Crystal  Space group  System  Method  Remark  Result  lab value
C1 S1 Sc4 Se2  Cmmm, #65  -  DFT-HSE06  -  heat of formation -1.60 eV atom⁻¹  -
strontium ruthenium hydride (Sr2RuH6)  Fm-3m, #225  (110) face, 10.6 Å film  rVV10  doubtful: it includes the strain energy of another functional's geometry  surface energy per unit area 0.90 J/m^2  -
intermetallic SrCa4Mg  -  film with its surfaces parallel to the (110) planes, about 8 Å thick (on the ordered crystal's own axes), with Ba for the outermost Ca  DFT-PBEsol  -  mean nearest-neighbor separation 3.645 Å; thickness d from the bottommost to the topmost atom 6.514 Å; nearest-neighbor distance between a substituted site and the rest of the film 3.463 Å  -
intermetallic Fe5CoAl6  Cmmm, #65  -  DFT-r2SCAN  -  calculated Eg 0.00 eV  -
Pt4 S3 Se7 Ti1  P3m1, #156  -  HSE06+D3(BJ)  doubtful: the average over energy may be far from the value at the Fermi level itself, and can even change the other way  density of electronic states g(E) within roughly 0.4 eV on either side of the Fermi level 0.110 states/eV per atom  -
barium gold tin arsenide (Ba2Au2SnAs)  P-6m2, #187  Zn at the As position, 1 in 4  PET-OMAD-S (machine-learned potential)  -  substitutional energy 1.24 eV  -
magnesium zinc oxide (MgZnO2)  P-4m2, #115  (100) face, 4.9 Å film  HISS  -  calculated Eg (direct) 4.448 eV  MgZnO2 (alloy, P63mc): band gap = 4.5 eV (film)
yttrium nickel germanide (YNiGe2)  Cmcm, #63  (100) face, 8.1 Å film  DFT-r2SCAN  -  surface energy per unit area 1.34 J/m^2  -
(001) intermetallic Rh2Cu5 surface  C2/c, #15  10.0 Å film  DFT (LDA)  doubtful: it includes the strain energy of another functional's geometry  surface energy per unit area 2.82 J/m^2  -
iron arsenide (Fe3As)  P6_3/mmc, #194  (0001) face, 4.2 Å film  DFT (LDA)  doubtful: it includes the strain energy of another functional's geometry  surface energy per unit area 1.82 J/m^2  -
Ti2Ru  Cmcm  neutral Ti-on-Ru antisite, 36-atom cell, Ti-rich  r2SCAN+D3(BJ)-ATM  -  formation enthalpy 0.50 eV  -
(010) Bi1 F1 O3 S1 surface  P2_1/m, #11  7.1 Å film  DFT-HSE06  -  calculated Eg 4.41 eV  -
Ta3WS7Se  Cm  Sb substituting for S (site 2 of 7), 1 in 21  DFT-r2SCAN  doubtful: it includes the strain energy of another functional's geometry  substitutional energy 2.70 eV  -
intermetallic TaAu5  P-62m, #189  -  r2SCAN+SOC  -  density of electronic states g(E) within roughly 0.2 eV on either side of the Fermi level 0.345 states/eV per atom  -
palladium boride (Pd2B)  Pnnm, #58  Li at the Pd position, 1 in 16  DFT-PBEsol  -  substitutional energy 0.53 eV  -
intermetallic CaLa9Y2  P4/mmm, #123  neutral La-site vacancy (site 4 of 4), 24-atom cell, from the pure elements  TM  doubtful: it includes the strain energy of another functional's geometry  formation enthalpy 1.94 eV  -
LuScCF2  C2/m  -  DFT-PBEsol  -  mean atomic volume 12.9 Å³/atom  -
intermetallic V2Co2Au  P4/mbm, #127  -  DFT-PBEsol  -  a-axis lattice constant 6.789 Å; lattice parameter c 2.693 Å; volumetric mass density 11.15 g/cm^3; mean nearest-neighbor separation 2.444 Å; shortest nearest-neighbor distance 2.388 Å  -
(10-10) intermetallic Ba2CuZn surface  P6_3/mmc, #194  11.5 Å film  DFT-r2SCAN  doubtful  density of electronic states g(E) within roughly 0.2 eV on either side of the Fermi level 0.907 states/eV per atom  -
GaAl7As8  Amm2  neutral As-on-Al antisite (site 1 of 4), 64-atom cell, from the pure elements  DFT-PBEsol  -  formation enthalpy 2.25 eV  -
Ge3Sn2Pb3  Fmm2  -  DFT-HSE06  -  density of electronic states g(E) within roughly 0.4 eV on either side of the Fermi level 0.119 states/eV per atom  -
intermetallic ZrNi4Ag  F-43m, #216  neutral Zr-site vacancy, 24-atom cell, from the pure elements  r2SCAN+rVV10  -  formation enthalpy 5.33 eV  -
Ni4Au2Ag3  C2/m  -  MACE-MPA-0 (machine-learned potential)  -  mean atomic volume 14.8 Å³/atom  -
magnesium cadmium zinc sulfide (Mg3Cd2Zn3S8)  Pm, #6  Ga at the Mg position (site 3 of 3), 1 in 6  DFT-PBEsol  doubtful: the moment doesn't fit the electron count, so bands are partly filled on this k-mesh  calculated largest energy gap near the Fermi level 1.343 eV; calculated highest occupied to lowest unoccupied eigenvalue gap 0.000 eV  -
intermetallic InNiSn  F-43m, #216  Cu at the Ni position, 1 in 8  DFT-HSE06  -  density of electronic states g(E) within roughly 0.4 eV on either side of the Fermi level 0.294 states/eV per atom  -
indium gallium phosphide (In3Ga2P5)  C2, #5  (100) face, 9.0 Å film  DFT (LDA)  doubtful: it includes the strain energy of another functional's geometry  surface energy per unit area 1.22 J/m^2  -
tantalum niobium tungsten selenide (TaNb2WSe8)  Pmm2, #25  neutral W-on-Ta antisite defect, 48-atom cell  rVV10  -  density of electronic states g(E) within roughly 0.4 eV on either side of the Fermi level 0.562 states/eV per atom  -
MgSnGe2O6  R3  -  vdW-DF2  -  mean atomic volume 14.2 Å³/atom  -
L12 Ni3Ge  Pm-3m, #221  -  optB86b-vdW  -  density of electronic states g(E) within roughly 0.4 eV on either side of the Fermi level 0.693 states/eV per atom  -
(100) intermetallic U2Co2Sn surface  P4/mbm, #127  10.8 Å film  DFT-r2SCAN  doubtful  work function 3.35 eV  -
iron nickel oxide (FeNi2O4)  Fd-3m, #227  -  TPSS  -  density of electronic states g(E) within roughly 0.4 eV on either side of the Fermi level 0.720 states/eV per atom; spin polarization P close to the Fermi level 30.07 %; maximum local spin moment 3.757 μ_B  -
intermetallic Mg4Pt5Sn6  Cm, #8  neutral Pt-site vacancy (site 1 of 5), 45-atom cell  DFT-PBEsol  -  density of electronic states g(E) within roughly 0.4 eV on either side of the Fermi level 0.391 states/eV per atom  -